Calculated properties

Crystal, Space group, Case, Method, Result, expt.
cubic Na2O (disodium oxide), #225, -, r2SCAN+rVV10, lattice constant a 5.477 Å, "a = 5.55 Å (fluorite, X-ray diffraction)"
C54-titanium disilicide, -, -, MS2, bulk modulus 151 GPa, "bulk modulus 148.9 GPa (single crystal, Hill average of Nakamura's measured elastic constants)"
B20 MnSi, P213, -, hybrid DFT (HSE06), spin moment of Mn 3.44 μB, "ordered moment 0.4 μB (B20, for Mn, approximate, helical ordered state)"
Ta4AlC3 MAX phase, -, -, r2SCAN+rVV10, energy of formation -0.61 eV/atom, -
cubic LaB6 (lanthanum hexaboride), #221, -, DFT (r2SCAN), energy of formation -0.62 eV/atom, formation enthalpy -400 kJ/mol (cubic hexaboride)
ThOS, P4/nmm, on the r2SCAN structure, hybrid DFT (HSE06), calculated least direct gap 2.05 eV, "optical gap 2.22 eV (at an unstated temperature, by optical absorption, on a single crystal)"
wadeite-type potassium tetrasilicate, -, -, hybrid DFT (HSE06), energy of formation -2.73 eV/atom, "K2Si4O9 (P-1): formation enthalpy -4310 kJ/mol (298 K, thermochemical tables)"
hexagonal manganese molybdenum oxide (Mn2Mo3O8), #186, -, r2SCAN+rVV10, volume 11.3 Å³/atom, "volume 11.48 Å³/atom (293 K, diffraction)"
orthorhombic LaNiC2 (lanthanum nickel dicarbide), #38, -, r2SCAN+D3, longitudinal speed of sound 6.22 km/s; transverse speed of sound 3.57 km/s; Debye temperature 489 K, "Debye temperature 450 K (orthorhombic Amm2, ceramic, calorimetric, specific heat)"
perovskite KZnF3, Pm-3m, -, DFT (PBEsol), bulk modulus 80 GPa, bulk modulus 77.6 GPa (from measured elastic constants)
orthorhombic BiPS4 (bismuth tetrathiophosphate), #73, -, HSEsol, calculated least direct gap 2.24 eV, -
K2PdSe10, Pbam, -, DFT (PBEsol), volume 28.2 Å³/atom, -
monoclinic LiV3O8 (lithium trivanadate), #11, -, hybrid DFT (HSE06), lattice constant a 6.781 Å; lattice constant b 3.543 Å; lattice constant c 11.758 Å; cell angle β 105.08 degrees, -
tetragonal rubidium lead bromide (RbPb2Br5), #140, cell and ions relaxed in r2SCAN+rVV10, GLLB-SC, calculated band gap 5.00 eV, "optical gap 3.51 eV (tetragonal layered, powder, optical absorption spectroscopy)"
Cs2Hg6S7, P42nm, -, hybrid DFT (HSE06), lattice constant a 14.198 Å; lattice constant c 4.216 Å, "a = 14.063, c = 4.189 Å (tetragonal, 215 K)"
ZnTa2O6, P42/mnm, -, DFT (r2SCAN), calculated least direct gap 3.45 eV, ZnTa2O6 (Pbcn): band gap 4.36 eV